DFT results

Task: estimate the VASP (PBEsol with hybrid band edges) result for beryllium-doped GaP containing 40 mol% AlP, with a dopant concentration of 10^19.3 cm⁻³, after growth in 10^−1 bar of hydrogen at 1000 °C and anion share 0.5 followed by annealing at 550 °C.
Answer: log10 hole carrier concentration (cm-3) 18.48, log10(compensating charge concentration [cm^-3]) 18.77 and thermodynamic supersaturation -0.143 eV

Task: estimate the r2SCAN meta-GGA result for SrSnF6 (R-3, no. 148).
Answer: formation enthalpy -3.3 eV atom⁻¹

Task: estimate the GGA-PBEsol result for Tl in Cu at 237 °C and −1.5 GPa (remark: positive pressure is hydrostatic tension).
Answer: vacancy–solute binding energy 0.418 eV and relaxation volume of the solute 11.5 Å3

Task: estimate the r2SCAN+rVV10 result for BPS4 (I-4).
Answer: atomic volume 19 A^3/atom
Experiment gives BPS4 (I222) a volume of 22.15 Å³/atom (diffraction).